{"compound": "Ga₅P₃Se₃", "space_group": "#25", "method": "GLLB-SC", "mean electron effective mass [electron masses]": 0.22}
{"compound": "ScNi₂Cd", "space_group": "#225", "system": "with the lattice vectors of ScPd₂Cd", "method": "WC", "net magnetic moment [μB per atom]": 0.00}
{"compound": "RuAl2Mo2C5", "space_group": "R3m", "method": "PBEsol", "density of states within about 0.2 eV of the Fermi level [states/eV per atom]": 0.639}
{"compound": "manganese ditelluride", "space_group": "#64", "system": "under biaxial strain of -1.6% in the (001) plane", "method": "r²SCAN+rVV10", "volume [Å³ per atom]": 26.7, "expt.": "unstrained MnTe2 (Pa-3): volume = 27.89 Å³/atom (diffraction)"}
{"compound": "Os2Ni9As", "space_group": "P4/mmm", "method": "PET-OMat-S (machine-learned potential)", "formation energy [eV per atom]": 0.10}
{"compound": "alpha-WSnO₄", "system": "sheared by +3% between the [001] and [100] axes", "method": "r2SCAN", "mean electron effective mass [electron masses]": 1.52}
{"compound": "InCrGaF6", "space_group": "C2", "method": "AM05", "net magnetic moment [μB per atom]": 0.44}
{"compound": "WCl6", "space_group": "R-3", "system": "+4.5% shear strain between [1-100] and [11-20]", "method": "HSE06+D3", "theoretical band gap [eV]": 2.74}
{"compound": "LaAu₄In₃", "space_group": "#123", "method": "WC", "remark": "doubtful: it includes the strain energy of another functional's geometry", "formation energy [eV per atom]": -0.26}
{"compound": "Au3Ga2", "space_group": "P-3m1", "method": "PBEsol", "volume [Å³ per atom]": 18.3}
{"compound": "Cs₂N₃I", "space_group": "#127", "method": "HSEsol", "theoretical smallest direct gap [eV]": 5.255}
{"compound": "In₅AlP₄As₂", "space_group": "#156", "method": "SevenNet-l3i5 (machine-learned potential)", "volume [Å³ per atom]": 26.5}
{"compound": "molybdic anhydride", "space_group": "#63", "method": "TASK", "theoretical band gap [eV]": 0.55, "expt.": "MoO3 (α, orthorhombic, Pnma): optical gap = 3.1 eV (powder, 298 K, approximate, UV-Vis diffuse reflectance)"}
{"compound": "Ge₂SnSiO₈", "space_group": "#47", "system": "-1% strain applied along the [001] axis", "method": "GW (G₀W₀@PBEsol)", "theoretical smallest direct gap [eV]": 3.868}
{"compound": "Y₂Ni₄AlSi₃", "space_group": "#115", "system": "under biaxial strain of +1.6% in the (001) plane", "method": "SCAN", "remark": "doubtful", "density of states within about 0.2 eV of the Fermi level [states/eV per atom]": 0.493}
{"compound": "TiTaAl6", "space_group": "C2/m", "method": "r2SCAN", "volume [Å³ per atom]": 15.6}